Computed values

crystal, space group, case, theory, remark, result, measured
Cs2PbClBr5, I4mm, -, HSE06, -, volume 38.6 Å³ per atom, -
V4AuSiC2, P-6m2, -, LDA, -, volume 11.4 Å³ per atom, -
MgNi2AuN, P4/mmm, -, PBEsol, -, "resistivity times mean free path, ρλ (in the basal plane) 11.83 10⁻¹⁶ Ω m²; resistivity times mean free path, ρλ (along c) 10.97 10⁻¹⁶ Ω m²; Poisson's ratio (Hill average) 0.346; longitudinal speed of sound in a polycrystal 5.019 km/s; transverse speed of sound in a polycrystal 2.435 km/s; elastic Debye temperature 357.1 K", -
HfSiC2, Pmc21, -, r2SCAN, -, volume 12.7 Å³ per atom, -
In2SiO, I-42d, -, r2SCAN, -, density 5.350 g/cm³; mean distance to the nearest neighbour 2.334 Å; lattice constant a 5.441 Å; lattice constant c 11.48 Å; mean distance from the Si site to its 4 nearest neighbours 2.564 Å, -
SrBi2S4, Cmcm, -, PBEsol, -, mean electron effective mass 0.22 electron masses, -
PtPdSi4, P4/mmm, -, r2SCAN, without LO-TO splitting, highest zone-center phonon frequency 401 cm⁻¹, -
CsCoO2, P4/nmm, -, PBEsol, not the ground state; doubtful: it relaxed to a cell whose proportions differ from the given one's by over 8%, theoretical band gap 0.00 eV, -
GaAl2N3, P3m1, -, PBEsol+D3, -, theoretical band gap 2.96 eV, "GaAl2N3 (alloy, P63mc): band gap = 4.87 eV (film, optical transmittance and reflectance)"
nitrogen dioxide, P-1, at a pressure of 8 GPa, LDA, -, volume 9.1 Å³ per atom, "NO2 (P21/c) at ambient pressure: volume = 13.54 Å³/atom (228 K, diffraction)"
AgTaCu2, P-6m2, -, PET-OMAD-S (machine-learned potential), -, bulk modulus 142 GPa, -
corderoite (Hg3S2Cl2), -, -, HISS+SOC, -, theoretical smallest direct gap 3.610 eV, optical gap = 3.2 eV